Simulation summary

[r2SCAN+rVV10] PbHfO3 (I4/m): computed band gap = 2.71 eV [measured: PbHfO3 (perovskite, Pbam): band gap = 3.4 eV (optical measurement)]
[SevenNet-l3i5 (machine-learned potential)] ordered Mg0.5Zn0.5O (P3m1): volume = 12.3 Å³/atom
[r2SCAN] Zr2N2S (P63/mmc), +3% uniaxial strain along [1-100]: electron effective mass = 0.44 m_e
[MACE-MPA-0 (machine-learned potential)] In4Ga3As7 (R3m): formation energy = -0.26 eV/atom